1. lanthanum nitride in Fm-3m, in the unit cell of ThN: PBEsol bulk modulus 166 GPa [measured: LaN (Fm-3m): bulk modulus = 135.5 GPa (powder, high-pressure XRD)]